Benchmark for RuB2 (Pmmn)

Density: calculated: DFT (r2SCAN) 7.577 g/cm³; DFT-PBE 7.515 g/cm³; r²SCAN+rVV10 7.61 g/cm³; DFT-PBEsol 7.682 g/cm³ | measured: 7.567 g/cm³ (X-ray)
Bulk modulus: calculated: hybrid DFT (HSE06) 313.4 GPa; MACE-MPA-0 (machine-learned potential) 302.5 GPa; DFT (r2SCAN) 297 GPa; DFT-PBE 287 GPa; DFT-PBEsol 304.2 GPa | measured: 281 GPa (X-ray diffraction under pressure)
Young's modulus: calculated: hybrid DFT (HSE06) 480.3 GPa; DFT-PBE 428 GPa; MACE-MPA-0 (machine-learned potential) 434.4 GPa; DFT (r2SCAN) 451 GPa; DFT-PBEsol 442 GPa | measured: 366 GPa (polycrystal, nanoindentation)
Superconducting temperature: calculated: DFT (r2SCAN) 0.48 K; r²SCAN, by Allen and Dynes formula 0.58 K; anisotropic Eliashberg theory in PBEsol 0.9 K; isotropic Eliashberg theory in PBEsol 0.5 K; r²SCAN, by McMillan's formula 0.57 K; isotropic Eliashberg theory in r²SCAN 0.5 K; anisotropic Eliashberg theory in r²SCAN 1.3 K | measured: 1.5 K (by magnetic susceptibility, on a polycrystal)
Resistivity at 300 K: calculated: phonons alone in r²SCAN, at 300 K 28.36 μΩ cm; DFT-PBEsol 29.47 μΩ cm; DFT (r2SCAN) 28.36 μΩ cm | measured: 22.5 μΩ cm (orthorhombic layered, puckered boron honeycomb, 315 K, electrical transport)
Melting point: calculated: DFT (r2SCAN) 1875 K | measured: 1600 °C, or 1873 K (incongruent (peritectic))
Electron-phonon coupling: calculated: DFT-PBEsol 0.396; linear response in PBEsol 0.39; linear response in r²SCAN 0.39; DFT (r2SCAN) 0.39 | measured: 0.37 (polycrystal, by McMillan's formula, McMillan formula); 0.45 (polycrystal, by McMillan's formula, McMillan formula)
Volume: calculated: mBEEF 8.827 Å³/atom; vdW-DF3-opt1 8.95 Å³/atom; hybrid DFT (HSE06) 8.814 Å³/atom; AM05 8.821 Å³/atom; DFT (LDA) 8.758 Å³/atom; CHGNet 0.3.0 (machine-learned potential) 9.122 Å³/atom; r²SCAN+rVV10 8.92 Å³/atom; PET-MAD-S 1.6 (machine-learned potential) 8.955 Å³/atom; HISS 8.718 Å³/atom; DFT-PBEsol 8.84 Å³/atom; DFT (r2SCAN) 8.963 Å³/atom; r²SCAN+SOC 8.963 Å³/atom; SevenNet-0 (machine-learned potential) 9.039 Å³/atom; DFT-PBE 9.037 Å³/atom | measured: 8.97 Å³/atom (diffraction)
Band gap: calculated: DFT (r2SCAN) 0.00 eV; DFT (LDA) 0.00 eV; SCAN 0.00 eV; TM 0.00 eV; rVV10 0.00 eV; hybrid DFT (HSE06) 0.00 eV; PW91 0.00 eV; MS-B86bl 0.00 eV; GAM 0.00 eV; r²SCAN+D3(BJ)-ATM 0.00 eV; vdW-DF-cx 0.00 eV; DFT-PBE 0.00 eV; DFT-PBEsol 0.00 eV; WC 0.00 eV | measured: 0 eV (orthorhombic layered, puckered boron honeycomb, metallic, no gap)
Debye temperature: calculated: DFT (r2SCAN) 777 K; hybrid DFT (HSE06) 800.2 K; MACE-MPA-0 (machine-learned potential) 758.7 K; DFT-PBEsol 766.2 K | measured: 720 K (orthorhombic layered, puckered boron honeycomb, calorimetric, low-temperature heat capacity); 701 K (orthorhombic, ceramic, calorimetric, heat capacity)